First-principles data

formula; symmetry; system; theory; remark; result; observed
Ga2NSb; No. 156; -; LAK; -; volume 20.3 A^3/atom; -
Hf3MoN2; Amm2; -; PET-OMat-S (machine-learned potential); -; lowest zone-center optical phonon frequency (negative if imaginary) -40.03 cm⁻¹; -
CoPt3Si8; No. 47; -; MACE-MPA-0 (machine-learned potential); without LO-TO splitting; highest-frequency Γ mode without LO–TO splitting 343 cm⁻¹; -
Zr3Si3N8; No. 174; -1.6% biaxial strain in the (0001) plane; HSE06@PBE; -; calculated E_g 3.20 eV; -
AuAgZn2; Fm-3m; +2.4% biaxial strain in the (001) plane; r²SCAN; without LO-TO splitting; highest-frequency Γ mode without LO–TO splitting 149 cm⁻¹; -
Sc6Y2CN; No. 225; -; PET-OMat-S (machine-learned potential); -; "isotropic shear modulus μ (Hill approximation) 24.66 GPa; Young's modulus E in the Hill approximation 66.32 GPa; elastic constant C11 97.00 GPa; elastic constant C12 58.29 GPa; elastic constant C44 29.00 GPa"; -
layered perovskite Sr2RuO4; No. 139; -; PBE; -; electronic density of states near the Fermi level (within about 0.2 eV) 0.524 states/eV per atom; -
Al2ZrO5; No. 63; +2% biaxial strain in the (001) plane; HSE03; -; calculated direct band gap 6.271 eV; -
PdAg2Cu3Sn2; Pm; +4.5% shear strain between [010] and [001]; PBE; -; "mean nearest-neighbour (NN) spacing 2.745 angstrom; distance from palladium to the closest atom in its first coordination shell 2.764 angstrom; maximum first-shell Pd–neighbour separation r_max 3.038 angstrom"; -
Sr2MnS4; No. 139; -; PET-OMat-S (machine-learned potential); without LO-TO splitting; highest-frequency Γ mode without LO–TO splitting 291 cm⁻¹; -
Ge2SiC; No. 187; at 1 GPa; r2SCAN+D3(BJ); -; "lattice parameter a 3.649 angstrom; unit-cell parameter c 7.139 angstrom; mass density 3.738 g/cm³; mean nearest-neighbour (NN) spacing 2.107 angstrom; distance from germanium to the closest atom in its first coordination shell 2.107 angstrom; maximum first-shell Ge–neighbour separation r_max 2.107 angstrom"; -
GeTi2C2Sn; No. 156; -; PET-MAD-S 1.6 (machine-learned potential); -; lowest zone-center optical phonon frequency (negative if imaginary) 64.02 cm⁻¹; -
trigonal Te; -; -1.5% biaxial strain in the (10-10) plane; PET-MAD-S 1.6+D3(BJ) (machine-learned potential); -; volume 34.9 A^3/atom; unstrained Te (P3121): volume 34.00 Å³/atom (diffraction)
PbFe4O7; No. 15; -; r²SCAN; -; net magnetization 0.00 μB per atom; -
In3Ga3Al2N8; No. 8; +1.5% biaxial strain in the (100) plane; PET-MAD-S 1.6 (machine-learned potential); -; volume 12.9 A^3/atom; -
NaAg2SbS4; No. 121; at 6 GPa; PBE; -; calculated E_g 0.00 eV; -